Computed values

With PBEsol, we obtain for SrYCuS2Se (Cmcm) a calculated VBM–CBM gap of 1.1 eV.

With HSE06+D3, we obtain for C18H12 (C2/c) (at 1.5 GPa) a calculated VBM–CBM gap of 3.0 eV. When C18H12 (C2/c) at ambient pressure is measured, the optical gap is 3.3 eV (20 K, transmission EELS).

With EV93, we obtain for TaS2 (Fmm2) a calculated VBM–CBM gap of 0.0 eV.

Calculations on PbCdSn2Te4 (P2/m) with HSE06 yield a calculated VBM–CBM gap of 0.0 eV.

With HSE06, we obtain for Cu5Zn4In (P4/mmm) (-1.6% uniaxial strain along [110]) a calculated VBM–CBM gap of 0.0 eV.

With HSE06, we obtain for BaCa5O6 (C2/m) a calculated VBM–CBM gap of 4.8 eV.

With HSE06, we obtain for MgZn7S4Se4 (P3m1) a calculated VBM–CBM gap of 2.7 eV.

With PBEsol, we obtain for Ni5PbSi (P4/mmm) (on the lattice of Ni5GeSi) a calculated VBM–CBM gap of 0.0 eV.

With HSE06, we obtain for Ca4Zr3O10 (I4/mmm) (at 4 GPa) a calculated VBM–CBM gap of 4.8 eV.

Calculations on Ti4Mo3 (I4/mmm) with WC yield a calculated VBM–CBM gap of 0.0 eV.

Calculations on Ga2Al6N6AsP (Cm) (+2% uniaxial strain along [100]) with r²SCAN yield a calculated VBM–CBM gap of 0.0 eV.

Calculations on Ti4FeAl2O (P-3m1) with GAM (remark: doubtful: it relaxed to a cell whose proportions differ from the given one's by over 8%) yield a calculated VBM–CBM gap of 0.0 eV.

Calculations on SiCl3 (R-3) (-2.4% biaxial strain in the (0001) plane, other dimensions held) with optB88-vdW yield a calculated VBM–CBM gap of 4.9 eV.

With HSE06, we obtain for SrCaSnGeSe4 (P1) (remark: doubtful: the cells may differ in a second way, such as a distortion that only some of them made, so their differences needn't come from the stated change) a calculated VBM–CBM gap of 2.1 eV.

With HISS, we obtain for AgAuIn4 (P-6m2) a calculated VBM–CBM gap of 0.0 eV.

Calculations on ZrPt3Ge2Si2 (Pm) (on the lattice of ZrNi3Ge2Si2) with PBEsol yield a calculated VBM–CBM gap of 0.0 eV.

Calculations on MgSO (Imm2) with DSH yield a calculated VBM–CBM gap of 2.8 eV.

With HSE06, we obtain for LaAg3Al2 (P6/mmm) a calculated VBM–CBM gap of 0.0 eV.

Calculations on Sc2Zn3Si (Fmmm) with r²SCAN yield a calculated VBM–CBM gap of 0.0 eV.

With HSE06, we obtain for Ga2PAs (Cm) (+1% biaxial strain in the (010) plane) a calculated VBM–CBM gap of 1.8 eV. Measurements on unstrained GaP0.5As0.5 (alloy, F-43m) find a band gap of 2.05 eV.

Calculations on BaCd2P2 (P-3m1) (+1.5% biaxial strain in the (11-20) plane) with r²SCAN yield a calculated VBM–CBM gap of 1.1 eV. Measurements on unstrained BaCd2P2 (P-3m1) find a band gap of 1.51 eV (extrapolated with Varshni's formula, for 0 K, by photoluminescence).

Calculations on Ag3ClI2 (Imm2) with PBEsol+SOC yield a calculated VBM–CBM gap of 0.9 eV.

With PBEsol, we obtain for Ba3OS2 (P-3m1) (P3m1 order with 33% unlike pairs) a calculated VBM–CBM gap of 2.0 eV.

With GLLB-SC, we obtain for PbZnS2 (P3m1) (at 2 GPa) a calculated VBM–CBM gap of 1.6 eV.